Ba2 Bi1 Nb1 O6 (R-3) (+1% biaxial strain in the (0001) plane) was studied in DFT-HSE06, where its calculated electronic band gap equals 3.19 eV. When Ba2 Bi1 Nb1 O6 (double perovskite, R-3) is measured, the band gap is 2.8 eV (film, 300 K, UV-vis-NIR absorption).

Within HSEsol, F4 Mg1 Tl2 (I4/mmm) is found to have a calculated electronic band gap of 4.56 eV.

As1 Cs1 Ge1 (P3m1) was studied in DFT-HSE06, where its calculated electronic band gap equals 0.51 eV.

Within DFT-HSE06, Au1 Ca2 Si1 (Fm-3m) is found to have a mean density of states in a window of roughly ±0.2 eV centred on EF of 0.368 states/eV per atom and a mean magnitude of the group velocity on the Fermi surface of 7.277 10⁵ m/s.

Ca1 La1 Pb6 (Fm-3m) was studied in DFT (LDA), where its cell volume per atom equals 27.9 Å3/atom.

TiO2(B) (C2/m) (+1.5% shear strain between [001] and [010]) was studied in DFT-r2SCAN, where its avg. NN distance rNN equals 1.850 Å, its shortest Ti–neighbor distance in the first coordination shell equals 1.764 Å and its distance from titanium to the furthest atom in its first coordination sphere equals 2.132 Å.

Within DFT-PBEsol, Mg3 Rh4 V1 (P4/mmm) is found to have a cell volume per atom of 14.1 Å3/atom.

Within SCAN+rVV10, Ca3 S4 Sb2 Te2 (R-3m) is found to have a reciprocal of the direction-averaged inverse hole effective mass of 0.813 m_0.

Zr3InN (Pmmm) was studied in DFT-PBEsol, where its mean density of states in a window of roughly ±0.2 eV centred on EF equals 0.683 states/eV per atom, its Hill-averaged shear modulus GH equals 52.53 GPa, its E_Hill equals 138.4 GPa, its direction-averaged Drude plasma frequency equals 3.402 eV, its orientationally averaged ρλ figure of merit equals 15.27 10⁻¹⁶ Ω m² and its Hill-averaged Poisson ratio equals 0.318.

Within HSEsol+SOC, Ga3 Ge2 Rh1 Zr3 (P-62m) is found to have a mean density of states in a window of roughly ±0.2 eV centred on EF of 0.534 states/eV per atom.

Within DFT-r2SCAN, HgS (P42/mnm) is found to have a cell volume per atom of 27.3 Å3/atom. When HgS (F-43m) is measured, the volume is 25.05 Å³/atom (diffraction).

Within EAM (force field), TiPd7 (Fm-3m) is found to have an aggregate compressional wave velocity VP of 4.486 km/s, an aggregate shear-wave velocity VS of 1.919 km/s and a Debye characteristic temperature from elastic data of 260.5 K.

Within DFT-PBEsol, Fe1 Ni1 P1 (P-62m) (remark: without LO-TO splitting) is found to have a maximum zone-center phonon frequency (no LO-TO splitting) of 444 cm⁻¹.

1T-hafnium disulfide (P-3m1) (+1.5% uniaxial strain along [11-20]) was studied in HSE06+D3(BJ), where its calculated electronic band gap equals 1.85 eV. As measured, unstrained HfS2 (1T layered, P-3m1) has a band gap of 2.0 eV.

Within SevenNet-0 (machine-learned potential), Sr2ZnCdO2S2 (Cm) is found to have a cell volume per atom of 21.5 Å3/atom.

Hf2S (dihafnium sulfide) (P63/mmc) was studied in PET-OMAD-S (machine-learned potential), where its cell volume per atom equals 18.9 Å3/atom.

Fe1 Ga1 Pb1 (F-43m) was studied in vdW-DF-cx (remark: not the ground state), where its Debye characteristic temperature from elastic data equals 196.0 K.

Within WC, Ag2 Au1 Sn2 (P3m1) (at 3 GPa) (remark: doubtful: the cells may differ in a second way, such as a distortion that only some of them made, so their differences needn't come from the stated change; without LO-TO splitting) is found to have a maximum zone-center phonon frequency (no LO-TO splitting) of 180 cm⁻¹.

Within DFT-PBEsol, zinc-blende ZnTe is found to have a cell volume per atom of 27.7 Å3/atom. When it is measured, the volume is 28.22 Å³/atom (diffraction).

Within GW (G₀W₀@HSE06), ZnAlAsSe (R3m) is found to have a calculated lowest direct band-gap energy E_dir of 2.901 eV.

Al1 Au1 Cu1 Zr1 (F-43m) was studied in HISS, where its lowest Γ-point phonon frequency excluding acoustic modes (imaginary reported as negative) equals 107.1 cm⁻¹.

Fe1 La1 O6 Sr2 (Fm-3m) was studied in HSEsol (remark: not the ground state), where its cell volume per atom equals 13.7 Å3/atom.

F5 K1 Na1 O1 Rb1 Ti1 (Imm2) was studied in optB86b-vdW, where its calculated electronic band gap equals 4.21 eV.

Within mBEEF, Ni1 Pd1 Pt2 Si2 (P-4m2) (remark: doubtful: it includes the strain energy of another functional's geometry) is found to have an enthalpy of mixing ΔH_mix from the P4/nmm end members PtNiSi and PtPdSi of 15.25 meV atom⁻¹.

AgGa4AlSe8 (P-42m) was studied in DFT-HSE06, where its lowest Γ-point phonon frequency excluding acoustic modes (imaginary reported as negative) equals 42.02 cm⁻¹.

Within DFT-PBEsol, Al3 As1 In1 N3 (P3m1) is found to have an E_f of -0.57 eV/atom.

Within DFT-HSE06, CrB4 (Immm) is found to have a lowest Γ-point phonon frequency excluding acoustic modes (imaginary reported as negative) of 384.6 cm⁻¹.

Ca2 Ni1 Pd1 Zn1 (Imm2) (+3% biaxial strain in the (001) plane, other dimensions held) was studied in PET-OMat-S (machine-learned potential) (remark: without LO-TO splitting), where its maximum zone-center phonon frequency (no LO-TO splitting) equals 185 cm⁻¹.

Within DFT-r2SCAN, Hg2 P4 Pb1 Sn1 (I-4) is found to have a theoretical density of 6.732 g/cm^3, an avg. NN distance rNN of 2.554 Å, a lattice parameter along the a axis of 5.959 Å, a cell length c of 11.82 Å and a mean Pb-site bond distance (CN = 4) of 2.629 Å.

Within PET-OMAD-S (machine-learned potential), Ga1 Ti6 Zn1 (Pm-3) is found to have a lowest Γ-point phonon frequency excluding acoustic modes (imaginary reported as negative) of 138.7 cm⁻¹.

Within PET-OMat-S (machine-learned potential), As1 Ga1 P4 Sb4 (Imm2) is found to have an E_f of 0.25 eV/atom.

Within DFT (LDA), Al1 Cd1 In1 O4 (Imma) is found to have an effective mass of electrons of 0.23 m_0.